Calculated properties

B1 BaS, nitrogen at the sulfur position, dopant: N, 25% by revPBE → calculated largest gap near E_F 1.474 eV, calculated energy separation between the highest filled and lowest empty states 0.000 eV [experimental value: undoped BaS (Fm-3m): band gap = 3.78 eV]
In5P3As2 (Cm), antimony at the arsenic position (site 2 of 2), 1 in every 6 substituted by HSE03 → calculated largest gap near E_F 0.490 eV, calculated energy separation between the highest filled and lowest empty states 0.490 eV [experimental value: In5P3As2 (alloy, F-43m): band gap = 0.93 eV (film, 4 K, photoluminescence)]